PBE predicts that Zn-site Li (site 3 of 3) in CdSSeZn (#156) (1-in-9 replacement) has a lattice constant a of 4.083 Å, a lattice constant c of 20.50 Å, a mean distance from the doped site to its 4 nearest neighbours of 2.546 Å and a change in volume per atom of -0.113 %.
PBE+D3(BJ) predicts that ZrTe2 (P-3m1) has a lattice constant a of 3.876 Å, a lattice constant c of 6.538 Å, a density of 6.762 g/cm³, a mean distance to the nearest neighbour of 2.887 Å and a mean spacing of the layers of 6.538 Å. In experiments on ZrTe2 (P-3m1), a = 3.945, c = 6.624 Å and the density is 6.38 g/cm³.
PBEsol predicts that AlCu2InO4 (#12) has a lattice constant a of 11.51 Å, a lattice constant b of 3.048 Å, a lattice constant c of 5.411 Å, a density of 5.888 g/cm³, a mean distance to the nearest neighbour of 1.884 Å and a β of the conventional cell of 98.26 °.
PBE+D3(BJ) predicts that S-site N in GeSSe (#156) (1-in-9 replacement) has a lattice constant a of 3.436 Å, a lattice constant c of 5.998 Å, a mean distance from the doped site to its 3 nearest neighbours of 1.963 Å and a change in volume per atom of -1.656 %.
PBE+D3(BJ) predicts that Cl4N4SnTiZr2 (#42) has a lattice constant a of 6.982 Å, a lattice constant b of 8.099 Å and a lattice constant c of 16.11 Å.
PBE+D3(BJ) predicts that MoS6Se2W3 (#156) has a lattice constant a of 3.183 Å and a lattice constant c of 24.55 Å.
PBE gives Ga3AlAs4 (Amm2) a lattice constant a of 4.077 Å, a lattice constant b of 8.147 Å and a lattice constant c of 11.50 Å.
PBE+D3(BJ) gives Ti2Sn2AsSe7 (P3m1) (far pair) a lattice constant a of 7.345 Å, a lattice constant c of 11.72 Å and a shortest distance between the two As atoms of 5.569 Å.
PBE predicts that Ta-site Re (7-fold site) in NbO10Ta3 (#25) (1-in-6 replacement) has a lattice constant a of 3.862 Å, a lattice constant b of 7.478 Å, a lattice constant c of 6.212 Å, a mean distance from the doped site to its 7 nearest neighbours of 2.118 Å and a change in volume per atom of 0.510 %.
PBEsol gives CTa (#139) a lattice constant a of 3.141 Å, a lattice constant c of 4.446 Å, a density of 14.61 g/cm³, a mean distance to the nearest neighbour of 2.221 Å and a mean distance from Ta to its 6 nearest neighbours of 2.222 Å. When CTa (cubic, Fm-3m) is measured, the density is 14.5 g/cm³ (293 K).
PBE+D3(BJ) gives Se-site Cl (next to 3 Mo) in MoS2Se2W (#156) (1-in-8 replacement) a lattice constant a of 3.204 Å, a lattice constant c of 12.39 Å, a mean distance from the doped site to its 3 nearest neighbours of 2.510 Å and a change in volume per atom of -0.741 %.
PBE gives AsIn2P (#160) a lattice constant a of 4.291 Å, a lattice constant c of 21.04 Å, a density of 4.981 g/cm³, a mean distance to the nearest neighbour of 2.606 Å and a shortest distance between two atoms of 2.582 Å.
PBE predicts that BaCd2P2 (P-3m1) has a lattice constant a of 4.453 Å and a lattice constant c of 7.609 Å. As measured, BaCd2P2 (P-3m1) has a = 4.402 Å (powder, Guinier X-ray diffraction).
r²SCAN gives Te substituting for Se (next to 3 Cd and 1 Zn) in CdZnSe2 (P3m1) (1 in 16) a lattice constant a of 4.173 Å, a lattice constant c of 13.84 Å, a mean distance from the doped site to its 4 nearest neighbours of 2.706 Å and a change in volume per atom of 1.391 %.
PBEsol gives Pt-site Sb in PtSeTe (#156) (doped with 25% antimony) a lattice constant a of 3.961 Å, a lattice constant c of 5.121 Å, a mean distance from the doped site to its 6 nearest neighbours of 2.849 Å and a change in volume per atom of 6.396 %.
PBE gives CdTe2Zn (#156) a lattice constant a of 4.511 Å, a lattice constant c of 7.464 Å, a density of 5.467 g/cm³, a mean distance to the nearest neighbour of 2.731 Å and a shortest distance between two atoms of 2.683 Å.